First-principles data

[PBEsol] cotunnite-type CaH2: volume = 11.4 Å3/atom; vs measured: volume 12.23 Å³/atom (293 K, diffraction)
[PBE] AlNaSi2O6 jadeite: volume = 10.5 Å3/atom; vs measured: volume 10.02 Å³/atom (64 K, diffraction)
[SevenNet-l3i5 (machine-learned potential)] PdFe in No. 166: volume = 14.1 Å3/atom
[MACE-MPA-0 (machine-learned potential)] Sn3GeO8 in I-42m: volume = 11.2 Å3/atom
[PBEsol] Cd3CaGe in No. 129: volume = 23.1 Å3/atom
[PBEsol] A15 Nb3Al in Pm-3n: volume = 17.0 Å3/atom
[RPBE] Al4As3P in No. 215: volume = 23.3 Å3/atom
[PBEsol] TiHfSi2 in No. 11: volume = 15.7 Å3/atom
[MACE-MPA-0+D3(BJ) (machine-learned potential)] GaS in P-6m2: volume = 22.1 Å3/atom; vs measured: GaS (P63/mmc): volume 21.57 Å³/atom (diffraction)
[PET-MAD-S 1.6 (machine-learned potential)] RuNiSi4 in P4/mmm: volume = 13.9 Å3/atom
[PBEsol] naquite (FeSi): volume = 10.8 Å3/atom
[PBEsol] CdPbCs2Br6 in No. 123: volume = 36.8 Å3/atom
[PBEsol] CoTiSi in No. 189: volume = 12.6 Å3/atom
[Stillinger-Weber (force field)] Cd4SSe3 in No. 8: volume = 26.9 Å3/atom
[PBEsol] Pd3PtGe4 in No. 36: volume = 15.9 Å3/atom
[PBEsol] Ca4AsSbO in No. 107: volume = 23.7 Å3/atom